Simulation summary

Formula, Symmetry, Case, Method, Remark, Result, experimental value
tungsten tetraboride, #194, -, RPA@r²SCAN, -, formation energy per atom -0.21 eV/atom, -
HfLu₂MgO₆, #148, -, HSE06, doubtful: two programs disagree under PBEsol, calculated minimum vertical band gap 6.021 eV, -
IrMo, #123, -, PET-OMat-S (machine-learned potential), -, lowest optical-branch frequency at the BZ center (negative for an imaginary mode) 134.4 1/cm, -
SrPbFeNbO6, F-43m, -, r2SCAN, not the ground state; doubtful: two programs disagree under PBEsol, total magnetic moment per atom 0.50 μB per atom, -
Rb2ZnGeSe4, I-42m, -3% biaxial strain in the (100) plane, DD-RSH-CAM, -, calculated band gap 3.30 eV, -
SnCaSeO₆, #149, -, r2SCAN, -, calculated minimum vertical band gap 3.206 eV, -
SnCd₃Se₄, #121, -, PET-OMAD-S (machine-learned potential), -, formation energy per atom -0.43 eV/atom, -
Al₈Sc₃Ba, #156, -, HSE06, -, calculated band gap 0.00 eV, -
TaLaMg₂O₆, #148, -, CAM-B3LYP, -, bulk modulus 165 GPa, -
Hf2MoC3, P-3m1, -, r2SCAN, -, "D(E) averaged from about 0.2 eV below to about 0.2 eV above E_F 0.213 states/eV per atom; directionally averaged bare plasma frequency 3.073 eV; ħω_p,ab 3.127 eV; Drude plasma frequency for light polarized along c 2.962 eV; directionally averaged resistivity–mean free path product 25.18 10⁻¹⁶ Ω m²; product of resistivity and electron mean free path in the ab plane 23.25 10⁻¹⁶ Ω m²", -
AlInScN₃, #156, -, PBEsol, -, C13 99.46 GPa; C33 438.9 GPa; C44 113.1 GPa; Poisson's ratio (Voigt–Reuss–Hill average) 0.248; v_L (polycrystal) 8.058 km s⁻¹; polycrystalline shear wave velocity 4.663 km s⁻¹, -
SnIn₂ZnP₄, #121, -, r2SCAN, -, cell volume per atom 24.2 Å³/atom, -
GaLiGeSeS₃, #1, -, r2SCAN, -, mass per unit volume 3.374 g/cm3; average nearest-neighbor distance 2.284 Å; cell parameter a 5.702 Å; b-axis length 5.810 Å; unit-cell parameter c 6.249 Å; Li-site bond length averaged over the 4 nearest neighbours 2.486 Å, -
AlGaAsSb, #160, -, PBEsol, -, bulk modulus 59 GPa, -
RbNaPtH2, R3m, -, LDA, -, C33 11.94 GPa; C44 3.88 GPa; Poisson's ratio (Voigt–Reuss–Hill average) 0.363; v_L (polycrystal) 2.076 km s⁻¹; polycrystalline shear wave velocity 0.961 km s⁻¹; θ_D from elastic constants 114.3 K, -
V4Mn2Ir5Ru, I4/mmm, -, HSE06, doubtful: it relaxed to a cell whose proportions differ from the given one's by over 8%, cell volume per atom 14.1 Å³/atom, -
Zr₂N, #162, fixed Zr₂O cell, PBEsol, -, intrinsic resistivity at 300 K 105.6 μΩ cm, -
alpha-magnesium chloride, -, +5.4% [11̄00]/[112̄0] shear strain, rVV10, -, calculated band gap 5.11 eV, unstrained MgCl2 (R-3m): band gap = 9.2 eV
Sn2Pt2S7Te, Cm, +1.8% shear strain between [001] and [010], r2SCAN, -, elastic strain energy 0.538 meV per atom; stress in shear 0.411 GPa, -
AgGaGeSe4, I-4, -, ωB97X, -, calculated band gap 6.51 eV, "Ag0.5Ga0.5Ge0.5Se2 (alloy, I-42d): band gap = 1.86 eV"
InTm₂, #194, 3 GPa, HSE06, -, calculated band gap 0.00 eV, -
MnNiPdO6, P312, -, r²SCAN+rVV10, -, total magnetic moment per atom 0.33 μB per atom, -
MgZnO2, I41/amd, -2.4% uniaxial strain along [001], rigid-ion Morse (force field), -, elastic strain energy 4.744 meV per atom; stress along the uniaxial loading direction (positive for tension) -7.153 GPa, -
NbAu5, Cmmm, -, HSE06, without LO-TO splitting, ω_max(Γ) 167 1/cm, -
ZrMo₃Se₈, #164, -, HSE06, -, calculated band gap 0.00 eV, -
AlGa₂InSb₄, #82, -, PBEsol, without LO-TO splitting, ω_max(Γ) 298 1/cm, -
ordered Mg₀.₇₅Cd₀.₂₅Te, #215, -1.5% [111] uniaxial strain, HSE06, -, calculated minimum vertical band gap 2.636 eV; elastic strain energy 1.214 meV per atom; stress along the uniaxial loading direction (positive for tension) -0.726 GPa, "Mg0.75Cd0.25Te (alloy, F-43m): band gap = 2.8 eV (film)"
Zr₄C₂TeSe, #187, -, r2SCAN, -, formation energy per atom -1.25 eV/atom, -
In₄Rh₃, #166, -, PBEsol, -, lowest optical-branch frequency at the BZ center (negative for an imaginary mode) 78.64 1/cm; basal-plane ρ_e-ph at 300 K 9.885 μΩ cm; 300 K lattice-scattering resistivity along c 17.51 μΩ cm; electron-phonon interaction constant lambda 0.239; conduction-electron mean free path at 300 K 12.20 nm, -
Ga2PSb, Cm, -, HSE06, -, calculated band gap 1.07 eV, -
KHI₂, #140, -, r2SCAN, -, lowest optical-branch frequency at the BZ center (negative for an imaginary mode) 28.91 1/cm; average ε_∞ 3.325; zero-frequency electronic refractive index (directional average) 1.823; birefringence (n_e − n_o) -0.267, -
ordered GaP₀.₆Sb₀.₄, #160, "+3% equibiaxial strain in (112̄0), other strain components zero", HISS, -, calculated minimum vertical band gap 0.291 eV; elastic strain energy 24.42 meV per atom; mean in-plane normal stress in the tension-positive convention 5.257 GPa, -